Calculated properties

PET-MAD-S 1.6 (machine-learned potential) gives Hf5ZrGa2N2 (space group Cm) a volume of 16 Å³/atom. HSE06@PBE gives the (112̄0) CdZnSSe surface (space group P3m1) (4.1 Å thick layer) a theoretical band gap of 3.4 eV. When Cd0.5Zn0.5S0.5Se0.5 (wurtzite, P63mc) is measured, the band gap is 2.43 eV (film, 300 K, optical transmission). PBEsol gives a neutral Al vacancy in In2AlSbAs2 (space group I-4m2) (under -3% of biaxial strain in the (001) plane (on the ordered crystal's own axes), 30-atom cell, from the pure elements) (remark: doubtful: it includes the strain energy of another functional's geometry) a formation energy of 3.1 eV. MACE-MPA-0+D3(BJ) (machine-learned potential) predicts that Y₂BiSb₃O₈Br₂ (space group I4mm) has a shear modulus (Hill average) of 47.43 GPa, a Young's modulus (Hill average) of 121.1 GPa, a highest zone-centre vibration of the computed cell of 546.7 cm⁻¹, an energy of mixing from YBi2O4Br and YSb2O4Br in the P4/mmm structure of -9.447 meV/atom, a Poisson's ratio (Hill average) of 0.277 and a longitudinal speed of sound in a polycrystal of 4.806 km/s. PBE+D3 predicts that a neutral V(O) center (site 3 of 4) in Mg₂ZnO₃ (space group P3̄m1) (48-atom supercell, elemental reference states) (remark: doubtful: it includes the strain energy of another functional's geometry) has a formation energy of 7.2 eV. optB88-vdW gives the (0 1 0) Mn₂Fe₃ surface (space group Fmmm) (7.8 Å thick layer) a density of states within about 0.2 eV of the Fermi level of 1.371 states/eV per atom, a spin polarisation near the Fermi level of 26.26 % and a largest spin moment on one atom of 2.505 μB. PET-OMAD-S (machine-learned potential) predicts that the (100) surface of W3Mo2 (space group C2/m) (12.8 Å film) has a surface energy of 3.6 J/m2. LDA gives Pt substituting for Co in CsCl-type CoSi (space group Pm-3m) (25% Pt) (remark: doubtful) a density of states within about 0.4 eV of the Fermi level of 0.803 states/eV per atom and a spin polarisation near the Fermi level of -2.52 %.